Within MACE-MPA-0 (machine-learned potential), AlInO3 [R3c, #161] is found to have a second-order elastic constant C44 of 84.40 GPa, a maximum zone-centre vibrational frequency of the computational cell of 649.8 cm^-1, a ν_VRH of 0.269, a polycrystalline longitudinal sound velocity of 6.954 km/s, an aggregate shear-wave velocity V_S of 3.909 km/s and a Debye temperature Θ_D from the average sound velocity of 590.3 K.
Mo2N5TiZr2 [R3m, #160] was studied in MACE-MPA-0 (machine-learned potential), where its second-order elastic constant C44 equals 115.4 GPa, its ν_VRH equals 0.336, its polycrystalline longitudinal sound velocity equals 6.750 km/s, its aggregate shear-wave velocity V_S equals 3.352 km/s and its Debye temperature Θ_D from the average sound velocity equals 502.9 K.
Experimentally, Ag (Fm-3m) has a C44 of 45.4 GPa (cubic, 298 K), a Poisson's ratio of 0.38 (298 K), a longitudinal speed of sound of 3600 m/s (typical value), a transverse speed of sound of 1.61 km/s (polycrystal, 295 K) and a Debye temperature of 225 K (compiled low-temperature limit). Within DFT (PBEsol), 3C-Ag is found to have a second-order elastic constant C44 of 53.32 GPa, a ν_VRH of 0.367, a polycrystalline longitudinal sound velocity of 3.922 km/s, an aggregate shear-wave velocity V_S of 1.800 km/s and a Debye temperature Θ_D from the average sound velocity of 236.6 K.
Be3CdS7Zn3 [R3m, #160] was studied in PET-OMAD-S (machine-learned potential), where its second-order elastic constant C44 equals 26.48 GPa, its ν_VRH equals 0.310, its polycrystalline longitudinal sound velocity equals 5.759 km/s, its aggregate shear-wave velocity V_S equals 3.021 km/s and its Debye temperature Θ_D from the average sound velocity equals 385.9 K.
When Nb0.9Ta0.1 (alloy, Im-3m) is measured, the Debye temperature is 271 K. Nb9Ta [P4/mmm, #123] was studied in GFN1-xTB (tight binding), where its second-order elastic constant C44 equals 45.61 GPa, its ν_VRH equals 0.334, its polycrystalline longitudinal sound velocity equals 4.260 km/s, its aggregate shear-wave velocity V_S equals 2.125 km/s and its Debye temperature Θ_D from the average sound velocity equals 266.9 K.
Within DFT (r2SCAN), Ni2CoSi [F-43m] is found to have a second-order elastic constant C44 of 135.0 GPa and a ν_VRH of 0.422.
Al2Ca2Te5 [P-3m1, #164] was studied in PET-MAD-S 1.6+D3(BJ) (machine-learned potential), where its second-order elastic constant C44 equals 12.32 GPa and its ν_VRH equals 0.289.
Na2Te4TiZn [I-4, #82] was studied in PET-OMat-S (machine-learned potential), where its second-order elastic constant C44 equals 8.12 GPa, its ν_VRH equals 0.376, its polycrystalline longitudinal sound velocity equals 2.763 km/s, its aggregate shear-wave velocity V_S equals 1.233 km/s and its Debye temperature Θ_D from the average sound velocity equals 125.3 K.
Within MACE-MPA-0 (machine-learned potential), Al2CuIr2MnZr2 [P-4m2, #115] is found to have a second-order elastic constant C44 of 62.70 GPa, a ν_VRH of 0.357, a polycrystalline longitudinal sound velocity of 4.712 km/s, an aggregate shear-wave velocity V_S of 2.220 km/s and a Debye temperature Θ_D from the average sound velocity of 296.8 K.
Within DFT (PBEsol), PdSc2Ti [P4/mmm, #123] (lattice parameters set to Sc2ZrPd values) is found to have a second-order elastic constant C44 of 49.01 GPa, a ν_VRH of 0.279, a polycrystalline longitudinal sound velocity of 4.855 km/s, an aggregate shear-wave velocity V_S of 2.686 km/s and a Debye temperature Θ_D from the average sound velocity of 328.4 K.
Sc5InN6 [P4/mmm] was studied in PET-MAD-S 1.6 (machine-learned potential), where its second-order elastic constant C44 equals 154.9 GPa, its ν_VRH equals 0.195, its polycrystalline longitudinal sound velocity equals 8.784 km/s, its aggregate shear-wave velocity V_S equals 5.408 km/s and its Debye temperature Θ_D from the average sound velocity equals 787.1 K.
Co3Pt4Cu [P4/mmm] was studied in MACE-MPA-0 (machine-learned potential), where its second-order elastic constant C44 equals 118.6 GPa, its ν_VRH equals 0.308, its polycrystalline longitudinal sound velocity equals 4.749 km/s, its aggregate shear-wave velocity V_S equals 2.501 km/s and its Debye temperature Θ_D from the average sound velocity equals 348.7 K.
RuSn5U [P4/mmm, #123] was studied in MACE-MPA-0 (machine-learned potential), where its second-order elastic constant C44 equals 28.28 GPa, its ν_VRH equals 0.338, its polycrystalline longitudinal sound velocity equals 3.717 km/s, its aggregate shear-wave velocity V_S equals 1.837 km/s and its Debye temperature Θ_D from the average sound velocity equals 214.8 K.
CCdCsFO3 [P-6m2, #187] was studied in SevenNet-0+D3(BJ) (machine-learned potential), where its second-order elastic constant C44 equals 13.50 GPa, its ν_VRH equals 0.371, its polycrystalline longitudinal sound velocity equals 4.059 km/s, its aggregate shear-wave velocity V_S equals 1.840 km/s and its Debye temperature Θ_D from the average sound velocity equals 245.5 K.
Within PET-OMat-S (machine-learned potential), LiSmPd2P2 [P-3m1] is found to have a second-order elastic constant C44 of 37.50 GPa, a ν_VRH of 0.336, a polycrystalline longitudinal sound velocity of 4.752 km/s, an aggregate shear-wave velocity V_S of 2.364 km/s and a Debye temperature Θ_D from the average sound velocity of 310.2 K.
Within DFT (r2SCAN), GaLiNiRu [F-43m, #216] is found to have a second-order elastic constant C44 of 91.26 GPa, a ν_VRH of 0.314, a polycrystalline longitudinal sound velocity of 5.567 km/s, an aggregate shear-wave velocity V_S of 2.900 km/s and a Debye temperature Θ_D from the average sound velocity of 420.6 K.